Crystal & Symmetry & System & Method & Remark & Result & lab value \\
\hline
Ti3WAl4 & C2/m & - & PBEsol & - & wavenumber of the lowest-lying optical phonon at the Brillouin zone centre (negative if imaginary) 118.1 1/cm; electron-phonon coupling strength λ 0.431; electron MFP at 300 K 5.193 nm & - \\
ZrMoS4 & Pm & +3% biaxial strain in the (001) plane, other dimensions held & TASK & - & calculated band-gap energy 0.00 eV & - \\
trigonal Sc2O2S & P-3m1 & -1.5% uniaxial strain along [0001] & PET-OMat-S+D3(BJ) (machine-learned potential) & - & cell volume per atom 13.3 Å3/atom & unstrained Sc2O2S (P63/mmc): volume = 13.43 Å³/atom (diffraction) \\
orthorhombic Zr3SeS & Cmcm & - & LDA & doubtful: it includes the strain energy of another functional's geometry & formation energy -1.24 eV atom⁻¹ & - \\